Compound, Space group, Case, Theory, "Theoretical direct gap Eg,dir [eV]", experiment
CuAgAl2C2O2Cl8, P1, "+1.5% uniaxial strain along [010], other dimensions held", HSE06+D3(BJ), 5.474, -
YZnAsS, R-3m, on the lattice of YZnPS, r²SCAN+D3(BJ), 1.433, -
Be₂GeP₄Sn, I-4, -1% (001) biaxial strain, DD-RSH-CAM, 1.823, -
Br₃Ca, P-1, -, SOGGA11-X, 4.826, -
AlGaPSb, P-4m2, at a pressure of 3 GPa, MS2, 0.727, -
barium metasilicate (BaSiO₃), Pm-3m, with the lattice vectors of SrSiO₃, B3PW91, 4.784, -
As₂CuLiSr₂, P-6m2, -, DFT (r2SCAN), 0.863, -
lanthanum tungsten nitride (LaWN₃), P2₁/m, with the lattice vectors of YWN₃, DD-RSH-CAM, 2.390, unstrained LaWN3 (R3c): smallest direct gap = 2.2 eV (powder)
AlFK₂O₂, P-3m1, -, DFT (PBEsol), 4.580, -
thorium dioxide (ThO₂), Fm-3m, at a pressure of 12 GPa, hybrid DFT (HSE06), 6.316, ThO2 (Fm-3m) at ambient pressure: band gap = 5.75 eV
selenium dioxide (SeO₂), Pmc2₁, "under uniaxial strain of +3% in the [010] direction, other dimensions fixed", TASK, 4.993, -
Br₆Rb₂Zr, Fm-3m, with the lattice vectors of Rb₂ZrCl₆, rMGGAC, 3.273, -